First-principles data

1. RhAl [R-3m]: GGA-PBEsol heat of formation -0.71 eV/atom [experimental value: RhAl (Pm-3m): formation enthalpy = -212.7 kJ/mol (powder, direct synthesis calorimetry)]